[r2SCAN] VCu3O4 (I-42m, no. 121): orientationally averaged effective hole mass (harmonic average) = 1.855 m_0
[LDA] WZrC2 (P4/mmm, no. 123): bulk modulus B_0 = 323 GPa
[WC] Sn2HfS5Se, freestanding sheet, +2.4% biaxial strain in its plane: EA = 5.75 eV
[PBEsol] Hf4ZrN5 (R-3m), -0.5% biaxial strain in the (0001) plane: out-of-plane strain ε_⊥ for the (0001) orientation = 0.453 %
[PET-OMAD-S (machine-learned potential)] B2 TiRu: longitudinal sound velocity v_l (polycrystalline) = 6.260 km/s, v_t (polycrystal) = 3.429 km/s, θ_D from elastic constants = 471.1 K
[WC+SOC] CsCl-type CsI (Pm-3m), -3.6% biaxial strain in the (110) plane: theoretical energy gap = 3.35 eV; vs expt.: unstrained CsI (Pm-3m): band gap 6.0 eV
[PW91] GaAs (F-43m, no. 216), on the lattice of GaP: electron effective mass = 0.06 m_0; vs expt.: unstrained GaAs (zinc blende, F-43m): electron mass 0.067 m_e (literature value)
[PET-MAD-S 1.6 (machine-learned potential)] Cd2ZnF6 (Immm): formation energy = -2.49 eV atom⁻¹
[PBEsol] ordered CuIn0.5Ga0.5O2 (P-3m1, no. 164): cell length a = 3.138 angstrom, cell length c = 11.54 angstrom, density = 6.338 g/cm^3, mean nearest-neighbour distance = 1.899 angstrom, minimum distance from In to its nearest neighbors = 2.146 angstrom, longest In bond length in the first coordination shell = 2.146 angstrom
[PBEsol] In6P2As3Sb (P3m1): formation energy = -0.04 eV atom⁻¹
[r2SCAN] Zr2AlKO6 (Amm2, no. 38): electron effective mass = 0.63 m_0
[r2SCAN] GeSe2 (Fdd2, no. 43), +0.75% biaxial strain in the (001) plane: electron effective mass = 0.61 m_0
[PBE] SrGa2Sn2 (Imm2): atomic volume = 27.4 Å³/atom
[GFN1-xTB (tight binding)] Al3P2As (Imm2, no. 44), +0.8% biaxial strain in the (001) plane: E(ε) − E(0) = 0.805 meV atom⁻¹, average of the two in-plane principal stresses (tension taken as positive) = 0.746 GPa
[PBEsol] Pd5In (Pmm2): atomic volume = 15.5 Å³/atom
[PBEsol] Co2VGe (Fm-3m, no. 225): density of states within about 0.2 eV of the Fermi energy = 1.089 states/eV per atom, Fermi velocity averaged over the Fermi surface = 1.711 10⁵ m/s, spin polarization near the Fermi level = 25.33 %, largest on-site spin moment = 0.934 μB
[MACE-MPA-0+D3(BJ) (machine-learned potential)] BiSb3SeTe5 (Cm, no. 8), +2.4% biaxial strain in the (100) plane: E(ε) − E(0) = 5.803 meV atom⁻¹, average of the two in-plane principal stresses (tension taken as positive) = 1.200 GPa
[SevenNet-0 (machine-learned potential)] TiScC2 (R-3m, no. 166): formation energy = -0.63 eV atom⁻¹
[rSCAN] GaS, freestanding sheet: lowest ω_opt(Γ) (< 0 if imaginary) = 73.25 cm^-1
[HSE06] MoSSe, freestanding sheet, +2% biaxial strain in its plane: theoretical energy gap = 1.63 eV
[PBEsol] BiTlRb2Cl6 (Fm-3m, no. 225), on the lattice of Cs2TlBiCl6: orientationally averaged effective hole mass (harmonic average) = 0.180 m_0
[PBE+U] NbVSr4O8 (Cmmm, no. 65): net magnetic moment μ = 0.00 μ_B/atom
[PBEsol] tetragonal Nb4N3, +3% biaxial strain in the (001) plane: out-of-plane strain ε_⊥ for the (001) orientation = -1.254 %
[vdW-DF-cx] Co6ZrHfB (P4mm, no. 99): density of states within about 0.2 eV of the Fermi energy = 0.813 states/eV per atom, spin polarization near the Fermi level = -50.86 %, largest on-site spin moment = 0.635 μB
[AM05] ZnGeN2 (Pmc21, no. 26): atomic volume = 11.4 Å³/atom; vs expt.: ZnGeN2 (Pna21): volume 11.40 Å³/atom (diffraction)
[HSE06] Ga2NAs (P-4m2, no. 115), +1.12% shear strain between [100] and [001]: theoretical energy gap = 0.00 eV
[r2SCAN] ordered Mg0.5Cd0.5S (R3m, no. 160), +2% biaxial strain in the (0001) plane (remark: without LO-TO splitting): highest-frequency Γ mode without LO–TO splitting = 334 cm^-1
[EAM (force field)] NiPtCo2Fe2 (P4mm, no. 99), -1.2% biaxial strain in the (001) plane: atomic volume = 11.4 Å³/atom
[HSE06@PBE] hexagonal CdSe: theoretical E_g (direct) = 1.304 eV; vs expt.: band gap 1.74 eV (hexagonal)
[PBE] Bi4Se3 (R-3m, no. 166) (remark: doubtful: it includes the strain energy of another functional's geometry): formation energy = -0.25 eV atom⁻¹
[PBE] bcc Nb: cell length a = 3.308 angstrom, density = 8.525 g/cm^3, mean nearest-neighbour distance = 2.865 angstrom, shortest interatomic distance involving Nb = 2.865 angstrom; vs expt.: a = 3.294 Å, density 8.578 g/cm³ (bcc, single crystal)
[HSE06] CoCr3S4Br4, freestanding sheet, -1.2% uniaxial strain along a shortest lattice vector: net magnetic moment μ = 0.75 μ_B/atom